## MgFeAlO4 (space group Imma, no. 74)
PBEsol results
remark: not the ground state
formation energy from the elements: -2.33 eV/atom

## MnP-type PdSi
PBEsol results
volume: 14.5 A^3/atom
measured: volume 14.51 Å³/atom (diffraction)

## Sc2RhGa8 (space group P4/mmm), neutral Ga vacancy (site 1 of 3), 33-atom cell, from the pure elements
r2SCAN results
defect formation energy: 0.66 eV

## AgZn4 (space group I4/m, no. 87), (110) surface plane, 8.7 Å thick film
HSE06 results
remark: doubtful: it includes the strain energy of another functional's geometry
surface energy per unit area: 0.96 J/m^2

## Ag5Al3 (space group Cm, no. 8)
r2SCAN results
lattice parameter a: 5.735 Å
unit-cell parameter b: 5.735 Å
length of lattice vector c: 8.549 Å

## IrAgAuZn6 (space group Cm)
SevenNet-l3i5 (machine-learned potential) results
volume: 15.2 A^3/atom

## CdHgSeTe (space group P2, no. 3), zinc atom occupying a mercury lattice site (ZnHg) (next to 2 Se and 2 Te), 1 out of 6
HSE06 results
calculated max. energy gap near EF: 0.847 eV
calculated ε(lowest unoccupied) − ε(highest occupied): 0.847 eV

## Rh8InGaAl6 (space group I4/mmm)
r2SCAN results
formation energy from the elements: -1.00 eV/atom

## Pb2SnSSe2 (space group P-3m1), (11-20) surface, 8.5 Å film
PBEsol results
surface energy per unit area: 0.34 J/m^2

## PbMn2Br6, Cl substituting for Br (next to 3 Mn) in a sheet, 1 in 18
r2SCAN results
M_tot per cell: 30 μ_B
maximum local spin moment: 4.622 μ_B

## BaSn5Te6 (space group C2/m, no. 12), (010) surface plane, 13.6 Å thick film
rev-vdW-DF2 results
CBM depth below vacuum: 4.34 eV

## As2Te3, neutral arsenic-on-tellurium antisite (AsTe) (6-fold site) in a sheet, calculated in a cell of 35 atoms
rMS-RPBEl results
electron work function: 4.82 eV

## Ga4AlAs5 (space group I-4m2), Te substituting for As (site 1 of 3), 1 in 15
PET-OMat-S+D3(BJ) (machine-learned potential) results
substitution energy: 0.52 eV

## MgPd5Te (space group P4/mmm, no. 123), neutral palladium-on-tellurium antisite (PdTe), calculated in a cell of 28 atoms
HSE12 results
DOS within ~0.4 eV of EF: 0.337 states/eV per atom

## AgInTe2 (space group Pna21, no. 33), (010) surface plane, 9.1 Å thick film
HSE06 results
surface energy per unit area: 0.22 J/m^2

## Cu15In4 (space group P4/mmm), Pd substituting for Cu (site 4 of 6), 6.67% Pd
r2SCAN results
lattice parameter a: 3.822 Å
length of lattice vector c: 18.15 Å
mean distance between the dopant and its 11 nearest neighbours: 2.693 Å
relative change in volume per atom: 1.216 %

## RbScCr2O8 (space group C2/m), neutral H interstitial, 48-atom cell
HSE06+SOC results
remark: doubtful
calculated max. energy gap near EF: 2.388 eV

## V4SbSe8 (space group F-43m, no. 216), (001) surface plane, 15.3 Å thick film
HSE06 results
calculated electronic band gap: 0.00 eV

## BaSF (space group C2/m, no. 12)
LDA results
calculated electronic band gap: 2.34 eV
measured: band gap 2.7 eV (optical reflectance)

## CoPtCu (space group I4mm)
PET-OMat-S (machine-learned potential) results
lowest zone-center optical phonon frequency (negative if imaginary): 132.3 1/cm

## In3Ga2P2As3 (space group Cm, no. 8), (010) surface plane, 4.1 Å thick film
HSE06 results
calculated electronic band gap: 2.35 eV

## α-Ta2C (space group P-3m1)
PBEsol results
DOS within ~0.4 eV of EF: 0.299 states/eV per atom

## CdZn2S2Te (space group P3m1), neutral Zn-on-Cd antisite, 24-atom cell, from the pure elements
HSE06 results
remark: doubtful: it includes the strain energy of another functional's geometry
defect formation energy: -0.33 eV

## HfPd2In (space group P4/mmm, no. 123), neutral hafnium-on-indium antisite (HfIn), calculated in a cell of 32 atoms
r2SCAN results
mean outward relaxation of the nearest neighbours around the defect: -0.069 Å
maximum host-atom displacement Δr_max: 0.165 Å

## Ta4WC2N3 (space group Cm)
PBEsol results
DOS within ~0.4 eV of EF: 0.322 states/eV per atom

## Ag2B2SSe3 (space group C2), (100) surface, 13.5 Å film
HSE06 results
average nearest-neighbor distance ⟨dNN⟩: 2.108 Å
height difference between the highest and lowest nuclei in the film: 13.69 Å
closest atom–atom distance: 1.877 Å

## Ni4Cu3Al (space group Pmm2, no. 25), tin atom occupying an aluminum lattice site (SnAl), 1 out of 4
r2SCAN+rVV10+SOC results
remark: doubtful: it includes the strain energy of another functional's geometry
substitution energy: 1.75 eV

## TiV2Mn (space group Immm), (100) surface, 4.4 Å film
r2SCAN results
remark: doubtful
surface energy per unit area: 2.14 J/m^2

## LaCuNiGe2 (space group P4/nmm, no. 129), (100) surface plane, 4.2 Å thick film
PBEsol results
surface energy per unit area: 1.31 J/m^2

## TaNbMoRh (space group F-43m, no. 216), neutral molybdenum-on-tantalum antisite (MoTa), pure-element reservoirs, 32-atom supercell
r2SCAN results
defect formation energy: 0.98 eV

## LaPt2SnP (space group Cmme, no. 67), carbon atom occupying a phosphorus lattice site (CP), 1 out of 6
r2SCAN+D3(BJ)-ATM results
DOS within ~0.4 eV of EF: 0.456 states/eV per atom

## Ca2RhZn3, (10-10) film, about 9 Å thick (on the ordered crystal's own axes)
mBEEF results
DOS within ~0.2 eV of EF: 0.520 states/eV per atom